Computed values

ScTaO4 (Cmc21), +2% biaxial strain in the (001) plane
functional: PBEsol
volume: 13.0 Å3/atom

tetragonal PbPd2Y2 (#127), ε_[001] = +0.5%, uniaxial
functional: r2SCAN
volume: 22.6 Å3/atom
lab value: unstrained PbPd2Y2 (P4/mbm): volume 21.95 Å³/atom (diffraction)